{"formula": "intermetallic YCoGa5", "sg": "P4/mmm", "xc": "PBEsol+SOC", "theoretical energy gap [eV]": 0.00, "expt.": "band gap 0 eV (a metal, no gap)"}
{"formula": "Ge2SiN4", "sg": "Cc", "case": "-0.5% biaxial strain in the (001) plane", "xc": "PBE+D3(BJ)", "theoretical E_g^dir [eV]": 2.636}
{"formula": "Cd3 Mg3 S5 Se1", "sg": "Pmm2", "xc": "GGA-PBEsol", "remark": "without LO-TO splitting", "highest Γ-point phonon frequency [cm^-1]": 330}
{"formula": "gallium bismuth bromide Ga2BiBr", "sg": "R3m", "xc": "rev-vdW-DF2", "volume [Å3/atom]": 33.4}
{"formula": "barium strontium titanium oxide Ba2SrTi3O9", "sg": "P3m1", "case": "biaxial ε_∥ = -0.75%, (001) plane", "xc": "GGA-PBE", "strain energy [meV per atom]": 0.686, "mean in-plane stress σ_∥ (positive = tensile) [GPa]": -1.384}
{"formula": "palladium platinum germanide PdPtGe2", "sg": "P4mm", "xc": "MACE-MPA-0 (machine-learned potential)", "remark": "without LO-TO splitting", "highest Γ-point phonon frequency [cm^-1]": 204}
{"formula": "calcium telluride", "sg": "P6_3/mmc", "xc": "HSE06@PBE", "theoretical E_g^dir [eV]": 3.143}
{"formula": "intermetallic Ni3Fe", "sg": "P2/m", "xc": "GGA-PBEsol", "theoretical energy gap [eV]": 0.00}
{"formula": "Hf3VO8", "sg": "Cmmm", "xc": "GGA-PBEsol", "largest on-site spin moment [Bohr magnetons]": 1.058}
{"formula": "Ca", "sg": "Fm-3m", "case": "at 8 GPa", "xc": "GGA-PBE", "bulk modulus B_0 [GPa]": 40, "expt.": "Ca (fcc, Fm-3m) at ambient pressure: bulk modulus 17.2 GPa (298 K, annealed)"}
{"formula": "Pt1 S1 Se1", "case": "sheet, strained +0.8% along both in-plane axes", "xc": "MS2", "strain energy [meV per atom]": 1.430, "mean normal membrane stress (tension positive) [N/m]": 0.838}
{"formula": "ordered W0.5Mo0.5S1.5Te0.5", "sg": "P3m1", "xc": "PBE0@PBE", "theoretical energy gap [eV]": 1.57}
{"formula": "scandium aluminate", "sg": "R-3c", "xc": "GGA-PBEsol", "electron effective mass m* [mₑ]": 2.12}
{"formula": "CoCu2Ni", "sg": "Cmmm", "xc": "PET-OMat-S (machine-learned potential)", "bulk modulus B_0 [GPa]": 169}
{"formula": "Fe1 H1 Se2", "sg": "Pnnm", "xc": "GGA-PBE", "volume [Å3/atom]": 14.3}
{"formula": "SnGeSe2", "sg": "Pmn21", "case": "-1.5% biaxial strain in the (010) plane", "xc": "GW (G0W0 from PBE)", "theoretical energy gap [eV]": 0.35}